{"formula": "InGa2As2Sb", "sg": "Imm2", "xc": "r2SCAN meta-GGA", "a-axis length [Å]": 4.201, "length of lattice vector b [Å]": 12.70, "unit cell dimension c [Å]": 5.967, "density [g/cm³]": 5.485, "mean nearest-neighbour distance [Å]": 2.523, "shortest interatomic distance [Å]": 2.461}
{"formula": "Au-In-Sn compound Au₂InSn", "case": "(11-20) film, ~8 Å thick, indexed on the ordered crystal's axes", "xc": "DFT (PBEsol)", "a-axis length [Å]": 6.775, "length of lattice vector b [Å]": 7.132, "mean nearest-neighbour distance [Å]": 2.750, "thickness t measured between outermost atomic centres [Å]": 5.400}
{"formula": "rhombohedral scandium gallium aluminum nitride Sc₂Ga₂AlN₅", "sg": "R3m", "xc": "r2SCAN meta-GGA", "a-axis length [Å]": 3.059, "unit cell dimension c [Å]": 36.86}
{"formula": "cubic thulium iron copper oxide TmFe₄Cu₃O₁₂", "sg": "Im-3", "xc": "DFT (PBEsol)", "a-axis length [Å]": 7.078, "measured": "a = 7.292 Å (100 K, diffraction)"}
{"formula": "V3W", "sg": "P4/mmm", "xc": "r2SCAN meta-GGA", "a-axis length [Å]": 4.283, "unit cell dimension c [Å]": 3.033}
{"formula": "rhombohedral strontium bismuth titanium oxide SrBi₂TiO₆", "sg": "R3", "case": "Ge_Bi (6-fold site), 1 in every 6 substituted", "xc": "HSE06 hybrid DFT", "a-axis length [Å]": 5.776, "unit cell dimension c [Å]": 14.99, "mean dopant-site bond length (CN = 6) [Å]": 2.313, "change in average atomic volume [%]": -4.184}
{"formula": "tetragonal Cu₂InBi₂Se₂O₄", "sg": "I4/mmm", "xc": "rVV10", "a-axis length [Å]": 3.878, "unit cell dimension c [Å]": 25.10}
{"formula": "tetragonal Rh-Pt-Pd compound RhPtPd₆", "sg": "P4/mmm", "xc": "r2SCAN meta-GGA", "a-axis length [Å]": 3.894, "unit cell dimension c [Å]": 7.801}
{"formula": "tetragonal Co-Cu-Sn compound CoCuSn₄", "sg": "P4/mmm", "case": "Mn_Cu, 1 in every 4 substituted", "xc": "r2SCAN meta-GGA", "remark": "doubtful", "a-axis length [Å]": 4.442, "unit cell dimension c [Å]": 6.318, "mean dopant-site bond length (CN = 8) [Å]": 2.762, "change in average atomic volume [%]": 1.087}
{"formula": "post-perovskite MgGeO₃", "sg": "Cmcm", "case": "Lu_Mg, 1 in every 6 substituted", "xc": "r2SCAN meta-GGA", "a-axis length [Å]": 2.882, "length of lattice vector b [Å]": 9.455, "unit cell dimension c [Å]": 7.006, "mean dopant-site bond length (CN = 8) [Å]": 2.296, "change in average atomic volume [%]": 4.966}
{"formula": "orthorhombic Mo-Ni-Cu-Al compound Mo₄NiCuAl₁₀", "sg": "Pmmm", "case": "Sn_Al (next to 6 Al, 2 Cu and 4 Mo), 1 in every 20 substituted", "xc": "r2SCAN meta-GGA", "a-axis length [Å]": 3.764, "length of lattice vector b [Å]": 7.542, "unit cell dimension c [Å]": 8.248, "mean dopant-site bond length (CN = 12) [Å]": 2.828, "change in average atomic volume [%]": 1.529}
{"formula": "orthorhombic titanium nitride Ti₄N", "sg": "Cmmm", "xc": "r2SCAN meta-GGA", "a-axis length [Å]": 6.928, "length of lattice vector b [Å]": 6.974, "unit cell dimension c [Å]": 3.017}